Q: What does PET-OMat-S (machine-learned potential) give for Ni2InSb (100) (Pmn2_1) (3.8 Å film)?
A: The surface energy per unit area is 0.78 J m-2.

Task: estimate the DFT-PBE result for a sheet of Pt4SeS5Te2 (remark: doubtful).
Answer: E_vac − E_VBM 5.16 eV

Q: What does DFT-HSE06 give for P substituting for Se in MoSSe (P-6m2) (1 in 8) (remark: doubtful)?
A: The total magnetic moment per cell is 0.500 μB and the highest spin moment of any atom is 0.104 μB.

Q: What does HSE06@PBE give for a free-standing 2D crystal of ordered WS1.5Se0.5 (Cm) (1 layer) (remark: doubtful)?
A: The conduction band minimum below the vacuum level is 3.56 eV.

Task: estimate the PBE+D3(BJ) result for WMoS2Se2 (Cm).
Answer: calculated E_gap 0.76 eV
When WMoS2Se2 (alloy, P63/mmc) is measured, the optical gap is 1.74 eV (nanostructure, UV-Vis absorbance).

Q: What does PET-OMat-S (machine-learned potential) give for CrFeSb2 (10-10) (P-3m1) (13.6 Å film)?
A: The surface energy per unit area is 1.02 J m-2.

Task: estimate the DFT-PBE result for a Fe-for-Ni substitution in NiCu2Al3 (P2/m) (1 in 4).
Answer: ΔE_sub 0.47 eV

Q: What does rev-vdW-DF2 give for a Cl-for-S substitution (site 2 of 4) in WSSe (P3m1) (1 in 12)?
A: The calculated electronic gap between occupied and empty levels is 0.000 eV.

Q: What does DFT-PBEsol give for D019 Mg0.75Cd0.25 (10-11) (3.7 Å film) (remark: doubtful)?
A: The near-Fermi-level density of states (DOS, window half-width ≈ 0.2 eV) is 0.761 states/eV per atom.

Q: What does DFT-r2SCAN give for the (001) surface of B20 PtAl (P213) (9.8 Å film)?
A: The work function is 4.56 eV.

Task: estimate the DFT-PBE result for In2CO (11-20) (P3m1) (3.7 Å film).
Answer: average nearest-neighbor distance ⟨dNN⟩ 2.106 Å, distance between the top and bottom atomic planes of the slab 2.668 Å and closest atom–atom distance 2.086 Å

Task: estimate the DFT (LDA) result for ordered PtGe0.5Si0.5 (100) (Pmma) (4.9 Å film).
Answer: near-Fermi-level density of states (DOS, window half-width ≈ 0.2 eV) 0.184 states/eV per atom

Q: What does SevenNet-l3i5 (machine-learned potential) give for face-centered cubic Au (111) (4.7 Å film)?
A: The surface energy per unit area is 0.79 J m-2.
Experimentally, Au (Fm-3m) has a mean surface energy of 1.39 J/m² (at the melting point).

Task: estimate the DFT-PBE result for Fe2CoAu (110) (Pmmm) (6.5 Å film) (remark: doubtful).
Answer: degree of spin polarisation around EF -62.12 %

Q: What does SevenNet-0 (machine-learned potential) give for ordered Zn0.75Cd0.25SeO3 (P-1)?
A: The formation enthalpy is -1.05 eV per atom.

Task: estimate the DFT-PBEsol result for RuFe2 (Fmmm).
Answer: near-Fermi-level density of states (DOS, window half-width ≈ 0.2 eV) 1.050 states/eV per atom, Fermi-surface average of vF 3.310 10⁵ m/s, degree of spin polarisation around EF 17.51 % and highest spin moment of any atom 2.635 μB